Simulation summary

GeO₄Sn₂Zn [No. 8] (+2.4% biaxial strain in the (100) plane) was studied in MACE-MPA-0 (machine-learned potential), where its atomic volume equals 17.7 Å3/atom. NbO₁₀SbTa₂ [No. 6] was studied in GGA-PBE, where its calculated lowest direct band-gap energy E_dir equals 1.802 eV. Within MACE-MPA-0 (machine-learned potential), T1-phase sodium niobate [No. 63] is found to have an atomic volume of 12.4 Å3/atom. In experiments on NaNbO3 (Pbcm), the volume is 11.92 Å³/atom (diffraction). MnSeO4 [Cmcm] was studied in r2SCAN+rVV10 (remark: doubtful: it includes the strain energy of another functional's geometry), where its E_f equals -1.26 eV/atom.